How well do first-principles methods describe Li2TiF6 (P42/mnm)?

Volume
- measured: 10.64 Å³/atom (diffraction)
- calculated, PET-OMat-S+D3(BJ) (machine-learned potential): 10.71 Å³/atom
- calculated, DFT-PBEsol: 10.63 Å³/atom
- calculated, r2SCAN+rVV10: 10.35 Å³/atom
- calculated, DFT-PBE: 11.2 Å³/atom
- calculated, PET-OMat-S (machine-learned potential): 11.12 Å³/atom
- calculated, PET-MAD-S 1.6 (machine-learned potential): 10.52 Å³/atom
- calculated, DFT (r2SCAN): 10.54 Å³/atom
- calculated, SevenNet-l3i5 (machine-learned potential): 11.22 Å³/atom
- calculated, the RPA on the volume (on PBEsol's orbitals): 10.6 Å³/atom
- calculated, hybrid DFT (HSE06): 10.79 Å³/atom
- calculated, r2SCAN0: 10.35 Å³/atom
- calculated, r2SCAN+D3(BJ)-ATM: 10.41 Å³/atom
- calculated, DFT (LDA): 9.925 Å³/atom
- calculated, r2SCAN+U: 10.55 Å³/atom

Lattice constant a
- measured: 4.63 Å (diffraction)
- calculated, DFT (r2SCAN): 4.623 Å
- calculated, hybrid DFT (HSE06): 4.652 Å
- calculated, DFT-PBEsol: 4.635 Å
- calculated, DFT-PBE: 4.719 Å

Lattice constant c
- measured: 8.935 Å (diffraction)
- calculated, DFT-PBEsol: 8.909 Å
- calculated, DFT (r2SCAN): 8.876 Å
- calculated, hybrid DFT (HSE06): 8.946 Å
- calculated, DFT-PBE: 9.059 Å